DFT results

CsZr$_{5}$O$_{2}$N$_{4}$ in No. 164 by r2SCAN => volume per atom 13.5 Å³ per atom
LiCl·H$_{2}$O in No. 63 by r²SCAN+rVV10 => volume per atom 12.8 Å³ per atom
HgGa$_{2}$S$_{3}$Cl$_{2}$ in No. 38 by r²SCAN+rVV10 => volume per atom 23.4 Å³ per atom
Zr$_{2}$TeS$_{3}$ in No. 164 by r²SCAN+rVV10 => volume per atom 25.4 Å³ per atom
Cr$_{5}$B$_{4}$ in No. 131 by PBEsol => volume per atom 8.5 Å³ per atom
olivine-type CaYGaO$_{4}$ by r²SCAN+rVV10 => volume per atom 13.9 Å³ per atom
PtZn$_{3}$ in No. 221 by r2SCAN => volume per atom 14.0 Å³ per atom
brannerite-type MgV$_{2}$O$_{6}$ in No. 12 by r2SCAN => volume per atom 11.2 Å³ per atom [experiment: volume 11.28 Å³/atom (diffraction)]
Li$_{5}$SbTe in No. 109 by r²SCAN+rVV10 => volume per atom 19.8 Å³ per atom
MgHgS$_{2}$ in No. 122 by r²SCAN+rVV10 => volume per atom 23.9 Å³ per atom
KNb$_{12}$C$_{8}$Se$_{8}$ in No. 164 by r2SCAN => volume per atom 17.9 Å³ per atom
MgBeSn$_{2}$As$_{4}$ in No. 82 by r²SCAN+rVV10 => volume per atom 24.6 Å³ per atom